Simulation summary

reaction SiOCH3* → CH3O* + Si* on Si-terminated HfSi(210) (axes b < c < a)
functional: harmonic transition-state theory on rev-vdW-DF2
remark: this method missed its lab check on barriers
log10 of the forward rate constant in s⁻¹ (200 °C): 8.8
log10 of the forward rate constant in s⁻¹ (300 °C): 9.6
log10 of the forward rate constant in s⁻¹ (400 °C): 10.2
log10 of the backward rate constant in s⁻¹ (300 °C, per site at unit coverages): 6.2

CoF2 + OH dissociation channel of the isolated CoF2(OH) molecule
functional: B2GP-PLYP-D3(BJ)//ωB97X-D3(BJ)
remark: not checked against measurements
bond dissociation energy at 0 K: 1.89 eV

non-crystalline HfO2 with 6.7 surface OH groups per square nanometer, tris(dimethylamino)(methyl)silane adsorbed, lateral cell area: 1.19 nm²
functional: r2SCAN+rVV10
remark: one patch of a glass that a learned potential made
change in the cell's dipole moment on adsorption (positive if its positive end points outward): 0.38 e Å
zero-point correction to the adsorption energy: 0.10 eV
harmonic entropy of adsorption (250 °C, 1 bar): -225 J/(mol K)

Si32P4O74 model of phosphosilicate glass with one phosphorus atom per eight silicon atoms, one H2 molecule, static geometry at the minimum-energy site of one simulation cell, centre 3.06 Å from the closest atom of the guest-free glass, closest contact H···O = 2.70 Å
functional: r2SCAN+rVV10
remark: the glass is a bond-switching model
Bader charge of the molecule: 0.01 e
bond length in the molecule: 0.747 Å
largest displacement of an atom of the glass: 0.01 Å
strain energy of the glass: 0.00 eV

Cl at the Σ9 (221)[1-10] symmetric tilt grain boundary in fcc Cu, substituting for Cu, 1.3 solute atoms per nm²
functional: r2SCAN + Landauer transport
remark: this method missed its lab check on pure metals' clean boundaries; may not be converged
specific resistance added to the clean boundary's: 0.194 fΩ m²
specific resistance: 0.442 fΩ m²
mean electron reflection probability: 33.5 %
Landauer conductance per area: 0.7580 ×10¹⁵ S/m²

the aqueous equilibrium [ZrCl2(H2O)6]²⁺ + Cl⁻ ⇌ [ZrCl3(H2O)4]⁺ + 2 H2O
functional: ωB97M-V/SMD//B3LYP-D4 with 12 explicit outer waters
remark: this method missed its lab check; the method's mean absolute error on like measurements is 1.8 log units
log10 of the binding constant at 25 °C: -1.5
standard Gibbs energy of reaction at 25 °C: 8.7 kJ/mol

α-cristobalite SiO2 (101) with silanol number α_OH = 4.9 nm⁻² (single silanols), surface Si atom (bonded to 3 O, and to N of the adsorbate; 1.4 Å below the adsorbate-free surface's top heavy atom) beside reacted HNCO (turned into CH2NO2 (with OH from the slab, on Si)), coverage 0.61 × 10¹⁴ cm⁻²
functional: HSE06 ΔSCF on r2SCAN+rVV10 geometries
remark: its lab check passed, but had no case like this; other products may be lower
core-level Si 2p3/2 binding energy (from the vacuum level of the adsorbate-free surface, calibrated to one measured line): 108.71 eV
core-level Si 2p3/2 binding-energy shift (relative to the substrate's own line): 0.02 eV

NH2 dissociation to NH + H on Ru(0001) with 9.8 preadsorbed NH per nm², simulation cell of 1.02 nm² in the surface plane
functional: harmonic transition-state theory on optB88-vdW//rev-vdW-DF2
remark: the same calculation in rev-vdW-DF2 missed its lab check on clean surfaces' barriers; the layer rearranges into a higher form than its reference, and a lower one may exist; the barrier may be too high, as the path starts above the reactants' lowest state
log10 of the forward rate constant in s⁻¹ (200 °C): 1.5
log10 of the forward rate constant in s⁻¹ (300 °C): 3.5
log10 of the forward rate constant in s⁻¹ (400 °C): 5.0

substitutional In at a top-layer Al site of the Al-terminated Al3Ta(110) surface
functional: r2SCAN+rVV10 on rescaled rev-vdW-DF2 geometries
remark: the same calculation in rev-vdW-DF2 missed its lab check on pure metals
substitution energy (In taken from gaseous InH3 minus 3/2 H2, Al returned to solid Al): -1.95 eV
segregation energy (from the like site 5.3 Å deep, negative if this site is favored): -0.98 eV

lone W adatom on stepped Rh(111) at the B step (triangular microfacet)
functional: transition-state theory on r2SCAN+rVV10 with PBEsol's prefactor
remark: this method missed its lab check on barriers; the adatom is metastable, as it's lower once it enters or rearranges the surface; the slab's magnetism may be an artefact
rate per path of descending the step by a hop (25 °C): 0.00081 s⁻¹
rate per path of descending the step by a hop (100 °C): 1.1 s⁻¹
rate per path of descending the step by a hop (250 °C): 4000 s⁻¹
rate per path of descending the step by a hop (400 °C): 380000 s⁻¹

CH3C* on Si-terminated TiSi(210) (cell axes b < c < a)
functional: rev-vdW-DF2
remark: this method missed its lab check
formation energy (against CH4(g) and H2(g)): 1.65 eV

interstitial oxygen in amorphous InGaZnO4 quenched at 3 K/ps, at a site where it rests at charge 0 as a peroxide ion, with O bonded to Ga at 1.89 Å, Zn at 2.01 Å, Ga at 2.27 Å, and O bonded to Ga at 1.96 Å, Zn at 2.26 Å, Fermi level at the conduction band minimum, against ½O2
functional: HSE06 (relaxed in HSE06)
remark: a learned potential made the glass; not checked against measurements, and a related check on crystals missed; one site in one model
formation energy (charge 0): 1.21 eV
formation energy (charge -1): 0.18 eV
formation energy (charge -2): -0.79 eV

cubic NiAl (nickel monoaluminide) [Pm-3m, No. 221], uniaxial deformation normal to the (100) planes, Poisson effect suppressed
functional: DFT (r2SCAN)
remark: run without spin, though a magnetic state lies lower at the highest stress; past the first instability in r2SCAN
volume change (at 21% tensile strain): 21.0 %
volume change (at 24% tensile strain): 24.0 %
volume change (at 27% tensile strain): 27.0 %
volume change (at 30% tensile strain): 30.0 %
volume change (at 33% tensile strain): 33.0 %
volume change (at 36% tensile strain): 36.0 %

the reaction CH4* → CH3* + H* on Si-terminated PtSi(011) (axes b < a < c)
functional: harmonic transition-state theory on optB88-vdW//rev-vdW-DF2
remark: the same calculation in rev-vdW-DF2 missed its lab check on barriers
log10 of the forward rate constant in s⁻¹ (200 °C): -2.7
log10 of the forward rate constant in s⁻¹ (300 °C): -0.4
log10 of the forward rate constant in s⁻¹ (400 °C): 1.2
log10 of the backward rate constant in s⁻¹ (300 °C, per site at unit coverages): -7.4
log10 of the reaction probability per collision from the gas (300 °C): -11.6

MoCp(CO)2(NO) adsorbed on Mo(110) precovered with 1.1 (Cp) per nm², simulation cell of 1.75 nm² in the surface plane
functional: rev-vdW-DF2
remark: it may split as it lands
net Bader charge on the adsorbate: -2.99 e
work function change on adsorption: -0.27 eV
highest harmonic wavenumber of the adsorbate: 3158 cm-1

interstitial O in amorphous In2O3, at a site where it rests at charge 0 as a peroxide ion, with O bonded to In at 2.13 Å, In at 2.32 Å, and O bonded to In at 2.18 Å, In at 2.20 Å, In at 2.47 Å, Fermi level at the conduction band minimum, against ½O2
functional: HISS
remark: a learned potential made the glass; not checked against measurements, and a related check on crystals missed; one site in one model
formation energy (charge 0): 1.16 eV
formation energy (charge -2): -1.88 eV

Ir(111) clean surface, reaction F* + BF2* → BF3 (ligand's removal by a reducing agent's fragment; following BF3 → BF2* + F*; the grafted B is bonded to one Ir of the surface), 1.02 nm² slab cell
functional: rev-vdW-DF2//r2SCAN+rVV10
remark: not checked against measurements
reaction energy (to the separated products): -0.73 eV
reaction energy (to the adsorbed products, before desorption): -0.91 eV
desorption energy of the gaseous product: 0.18 eV

monoclinic gallium sesquioxide, N_O defect, charge +2, spin 1/2, on the O site with 3 Ga at a mean 1.91 Å, about C1 symmetry, nucleus: Ga with 5 O at 1.90 to 2.00 Å, 2.98 Å from the atom with the most spin
functional: hybrid DFT (HSE06)
remark: the isotropic part lacks core polarization
isotropic ⁶⁹Ga hyperfine coupling a: -11.3 MHz
axial ⁶⁹Ga hyperfine coupling b (A∥ = a + 2b): 1.42 MHz

decomposition of adsorbed CNH to adsorbed NH and adsorbed atomic carbon on Si-terminated NbSi2(10-12)
functional: r2SCAN+rVV10//rev-vdW-DF2
remark: the same calculation in rev-vdW-DF2 missed its lab check
activation barrier from the adsorbed reactant: 1.44 eV

the gas-phase dissociative electron attachment e⁻ + SnF(OH)3 → SnF(OH)2 + OH⁻
functional: ωB97M-V//ωB97X-D3(BJ)
remark: not checked against measurements
thermochemical threshold energy at 0 K: 1.98 eV

amorphous In-Ga-Zn oxide (In:Ga:Zn = 4:2:3), O atom (bonded to 2 In, 1 Ga and 1 Zn; 3.16 Å from the defect) at an O vacancy (charge 0; the missing O was bonded to 3 In; nearest metals In at 1.5 Å, In at 2.1 Å, In at 2.5 Å, Zn at 2.8 Å and Zn at 3.3 Å)
functional: LAK on r2SCAN geometries
remark: such values missed their lab check; a learned potential made the glass
quadrupole coupling C_Q of ¹⁷O: 2.55 MHz

amorphous indium gallium zinc oxide with an atomic ratio of In:Ga:Zn = 4:1:1, In atom (bonded to 6 O; 2.93 Å from the defect) at interstitial H (charge +1; as a hydroxyl; nearest metals Zn at 2.3 Å, In at 2.6 Å, Ga at 2.7 Å, In at 2.7 Å and In at 2.9 Å)
functional: LAK on r2SCAN geometries
remark: such values missed their lab check, which had only other elements; a learned potential made the glass; includes a lasting rearrangement of the glass
quadrupole coupling C_Q of ¹¹⁵In: -231 MHz

H-Si(100) surface (2×1, 1 H on each dimer atom), etch step (*Si)2(*SiH)CH + HCl(g) → (*Si)(*SiH)CH2 + *SiCl (HCl breaking the C-Si back bond; C in place of the reacting Si atom), periodic slab with a lateral area of 1.18 nm²
functional: r2SCAN+rVV10
remark: this method missed its lab check on barriers
activation barrier (from the adsorbed state): 1.30 eV
transition-state energy (relative to the separated reactants): 1.06 eV
reverse barrier: 1.40 eV
overall barrier (largest rise from any state to a later one): 1.30 eV

CsCl-type ScAu
functional: RPBE
remark: the lattice has imaginary phonons at 295 K in one or more functionals
lattice constant a: 3.439 Å
observed: a = 3.369 Å (experimental lattice constant quoted from earlier work)